DFT results

As measured, undoped AgInTe2 (I-42d) has a band gap of 1.03 eV.
Q: What does HSE06 hybrid DFT give for Cu substituting for In (Cu$_\text{In}$) in silver indium telluride in No. 122 (1 in 8)?
A: The calculated widest gap near the Fermi level is 0.896 eV and the calculated gap between filled and empty levels is 0.000 eV.

Q: What does HSE06 hybrid DFT give for WLuO$_4$Cl in No. 2?
A: The calculated widest gap near the Fermi level is 4.685 eV and the calculated gap between filled and empty levels is 4.685 eV.

Q: What does HSE12 give for cobalt pyroborate in No. 2?
A: The calculated widest gap near the Fermi level is 5.570 eV, the calculated gap between filled and empty levels is 5.570 eV and the largest spin moment on one atom is 2.726 μB.

Q: What does MVS give for a neutral Si-on-Ge antisite in GeSi7 in Pmma (32-atom cell)?
A: The calculated widest gap near the Fermi level is 0.878 eV and the calculated gap between filled and empty levels is 0.878 eV.

In experiments on SrSnO3 (Pnma), the optical gap is 4.1 eV (roughly, an indirect gap, at an unstated temperature).
Q: What does PBE0 give for strontium stannate in No. 74?
A: The calculated widest gap near the Fermi level is 4.250 eV and the calculated gap between filled and empty levels is 4.250 eV.

Q: What does r2SCAN+D4 give for neutral H in an interstitial position (H$_\text{i}$) in Ga$_5$P$_2$AsSb$_2$ in No. 5 (30-atom cell)?
A: The calculated widest gap near the Fermi level is 0.606 eV and the calculated gap between filled and empty levels is 0.000 eV.

Experimentally, TeO2 (α, P41212) has an optical gap of 3.75 eV.
Task: estimate the MN15 result for TeO2 in C2/c.
Answer: calculated widest gap near the Fermi level 5.524 eV and calculated gap between filled and empty levels 5.524 eV

Q: What does revPBE0 give for S substituting for Br (S$_\text{Br}$) (2-fold site) in indium cadmium bromide (InCdBr$_3$) in No. 62 (1 in 24)?
A: The calculated widest gap near the Fermi level is 2.055 eV, the calculated gap between filled and empty levels is 2.055 eV, the net spin moment of the cell is 1 μB and the largest spin moment on one atom is 0.372 μB.

In experiments on undoped GeBi2Te4 (R-3m), the band gap is 0.18 eV.
Q: What does CAM-B3LYP give for Lu substituting for Bi in GeBi2Te4 in R-3m (1 in 8) (remark: doubtful: the result may have an error that comes from the set-up or the analysis)?
A: The calculated widest gap near the Fermi level is 3.124 eV and the calculated gap between filled and empty levels is 3.124 eV.

Task: estimate the HSE06 hybrid DFT result for Se substituting for S in Sr2SnO2S2 in C2/m (1 in 8).
Answer: calculated widest gap near the Fermi level 3.324 eV and calculated gap between filled and empty levels 3.324 eV

Task: estimate the DSH result for Al substituting for Fe (Al$_\text{Fe}$) (site 1 of 2) in rubidium potassium iron oxide (Rb$_4$K$_2$Fe$_2$O$_5$) in No. 8 (1 in 4) (remark: doubtful).
Answer: calculated widest gap near the Fermi level 1.566 eV

In the lab, undoped CdCu2SiS4 (orthorhombic, Pmn21) shows a band gap of 2.45 eV.
Task: estimate the r2SCAN+rVV10 result for Ta substituting for Cd (Ta$_\text{Cd}$) in CdCu$_2$SiS$_4$ in No. 31 (1 in 4).
Answer: calculated widest gap near the Fermi level 0.904 eV and calculated gap between filled and empty levels 0.326 eV